DFT results

Hf2GaN in R3m, at 2.5 GPa; SCAN; electronic density of states near the Fermi level (within about 0.2 eV): 0.314 states/eV per atom; average band velocity magnitude at EF: 5.661 10⁵ m/s
zinc blende cadmium(II) telluride in F-43m, under biaxial strain of +1% in the (110) plane; DFT (r2SCAN); mean atomic volume: 35.6 Å³ per atom; vs observed: unstrained CdTe (F-43m): volume = 34.01 Å³/atom (diffraction)
D022 TiAl3 in I4/mmm; hybrid DFT (HSE06); E_form: -0.44 eV per atom; vs observed: formation enthalpy = -142.3 kJ/mol (γ)
Sr2FeH6 in Fm-3m; DFT (PBEsol); ρ: 3.974 g cm⁻³; average nearest-neighbor distance: 1.827 Å; cell length a: 7.346 Å; avg. NN distance at the Sr site (12 neighbors): 2.607 Å
Al2Te2S in P1; DFT (PBEsol); electron effective mass m*: 0.44 m0
In2AgNaS4 in I-4, same cell size and shape as NaAgGa2S4; vdW-DF3-opt2; computed VBM–CBM gap: 1.20 eV
KRb3I4 in Cmmm, under biaxial strain of -3% in the (001) plane; r2SCAN+D3(BJ)-ATM; lowest zone-centre optic mode frequency (negative when imaginary): 17.94 1/cm; average electronic part of the relative permittivity: 2.754; polarization-averaged long-wavelength refractive index: 1.659
BSi2As in I-42d; HLE17; computed lowest direct band-gap energy E_dir: 0.861 eV
TaNbCo4Al6 in I4/mmm; hybrid DFT (HSE06); mean atomic volume: 12.9 Å³ per atom
Al2PSb in R3m, at 1 GPa; PET-MAD-S 1.6 (machine-learned potential); mean atomic volume: 24.4 Å³ per atom
SnTiS3Se in Pm, P = 8 GPa; r2SCAN+D3(BJ); lowest zone-centre optic mode frequency (negative when imaginary): 65.04 1/cm
CuNi in Pmmn; HISS; electronic density of states near the Fermi level (within about 0.4 eV): 0.262 states/eV per atom; spin polarisation of the electronic states near the Fermi level: -14.45 %; maximum spin magnetic moment on a single atom: 0.975 Bohr magnetons